Calculated properties

Pd3PtGe2Si2 (Cm, no. 8) / DFT-LDA / average distance d_avg from Pd to the 10 nearest atoms 2.668 Å / average distance d_avg from Pt to the 10 nearest atoms 2.675 Å
Cd4Zn2Se3Te3 (Cm, no. 8) / GGA-PBE / formation energy from the elements -0.53 eV atom⁻¹
HfTi2N3 (Immm, no. 71), (001)-oriented surface, thickness t = 13.7 Å / GGA-PBEsol / mean nearest-neighbour distance 2.099 Å / height difference between the highest and lowest nuclei in the film 12.16 Å / smallest interatomic separation 2.006 Å
fergusonite yttrium orthoniobate (C2/c, no. 15) / GGA-PBE / a 7.140 Å / b-axis lattice constant 11.09 Å / lattice constant c 5.128 Å / angle β between the conventional lattice vectors a and c 132.0 degrees [experiment: a = 7.645, b = 10.999, c = 5.317 Å (structure refinement by Weitzel & Schröcke, on the paper's own axes)]
SnGe (F-43m, no. 216) / GGA-PBEsol / a 6.114 Å / ρ 5.562 g/cc / mean nearest-neighbour distance 2.647 Å / d_min (non-H atoms only) 2.647 Å
TlCl (Fm-3m) / GGA-PBE / a 6.528 Å / ρ 5.726 g/cc / mean nearest-neighbour distance 3.264 Å / average distance d_avg from Tl to the 6 nearest atoms 3.264 Å [experiment: density = 6.37 g/cm³ (NaCl structure); TlCl (Fm-3m): a = 6.3 Å (film)]
AlGa7Te2Se2S4, two-dimensional (2D) nanosheet / r²SCAN (remark: doubtful) / ionisation energy 5.64 eV
Mo3WSi8 (Immm, no. 71) / GGA-PBEsol (remark: without LO-TO splitting) / top zone-centre optical mode 436 1/cm
RbKRe4As4 (C2/m, no. 12), (010)-oriented surface, thickness t = 7.9 Å / DFT-LDA / surface energy per unit area 1.52 J/m²
NbAlN2 (P-3m1, no. 164), +2.4% biaxial strain in the (0001) plane, indexed on the ordered cell / GGA-PBE / a 2.977 Å / lattice constant c 5.315 Å
MnBi (manganese bismuthide) (P6_3/mmc, no. 194), (11-20)-oriented surface, thickness t = 4.2 Å / DFT-LDA (remark: doubtful: it includes the strain energy of another functional's geometry) / surface energy per unit area 0.85 J/m²
Zn3SeTe2 (P3m1, no. 156) / GGA-PBEsol / a 4.194 Å / lattice constant c 20.50 Å
RuCo (P-3m1, no. 164), (10-10)-oriented surface, thickness t = 6.9 Å / GGA-PBE / N(E) within ~0.2 eV of EF 1.338 states/eV per atom / DOS spin polarization near EF -26.54 % / maximum local spin moment 1.766 Bohr magnetons
HfZrN2 (P4/mmm, no. 123) / GGA-PBE (remark: without LO-TO splitting) / top zone-centre optical mode 499 1/cm
Ti2GeNiSi2 (C2) / GGA-PBEsol (remark: doubtful: the cell and its end members may not have kept one structure) / formation energy referenced to the C2 phases of Ti2GeSi3 and Ti2GeNi3 136.9 meV/atom
SrAl4, (100)-cut slab, ca. 9 Å thick, outermost strontium exchanged for barium / RPBE (remark: doubtful) / N(E) within ~0.2 eV of EF 0.438 states/eV per atom